First-principles data

Task: estimate the PBEsol result for TiLiO<sub>2</sub> (I4<sub>1</sub>/amd).
Answer: elastic constant C<sub>33</sub> 308.8 GPa, elastic constant C<sub>44</sub> 106.3 GPa, Poisson's ratio ν<sub>H</sub> in the Hill approximation 0.206, polycrystalline longitudinal sound velocity 9.310 km/s, shear sound speed (polycrystalline) 5.666 km/s and elastic-constant Debye temperature T<sub>D</sub> 913.3 K

Q: What does PBEsol give for In<sub>2</sub>CuAg (P3m1) (remark: doubtful)?
A: The average v<sub>F</sub> is 9.427 10⁵ m/s.

Task: estimate the Tersoff (force field) result for ZnO (F-43m) (-1.2% biaxial strain in the (001) plane).
Answer: strain energy per atom 2.044 meV/atom and average in-plane stress (tensile positive) -2.438 GPa

Task: estimate the PBEsol result for CdMgSe<sub>2</sub> (P3m1).
Answer: ρ<sub>calc</sub> 4.497 g cm⁻³, mean nearest-neighbour distance 2.592 Å, unit-cell edge length a 4.265 Å, unit-cell parameter c 6.906 Å and avg. NN distance at the Cd site (4 neighbors) 2.631 Å

Q: What does r2SCAN give for Al<sub>2</sub>RhTi (P3m1) (in the TiAgAl<sub>2</sub> lattice)?
A: The electronic DOS in a window of about ±0.2 eV centered on the Fermi energy is 0.851 states/eV per atom, the average v<sub>F</sub> is 2.670 10⁵ m/s, the ħω_p (directional average) is 3.720 eV, the bare in-plane plasma frequency ω<sub>p</sub>,ab is 3.942 eV, the Drude plasma energy ħω_p along the c axis is 3.230 eV and the orientationally averaged ρλ figure of merit is 10.41 10⁻¹⁶ Ω m².

Task: estimate the PBE result for dicalcium nitride (R-3m) (at p = 3 GPa).
Answer: cell volume per atom 22 Å³ per atom
Experimentally, Ca2N (R-3m) at ambient pressure has a volume of 24.02 Å³/atom (298 K, diffraction).

Task: estimate the PBE result for Ag<sub>3</sub>Fe (Pm-3m) (remark: not the ground state).
Answer: magnetization M 0.7 Bohr magnetons per atom

Q: What does PBEsol give for zinc-blende AlP (F-43m) (-0.5% biaxial strain in the (001) plane)?
A: The ρ<sub>calc</sub> is 2.356 g cm⁻³, the mean nearest-neighbour distance is 2.367 Å, the minimum distance from P to its nearest neighbors is 2.367 Å, the longest P bond length in the first coordination shell is 2.367 Å and the relative change in the (001) interplanar spacing is 0.516 %.
In experiments on unstrained AlP (cubic, F-43m), the density is 2.4 g/cm³ (300 K).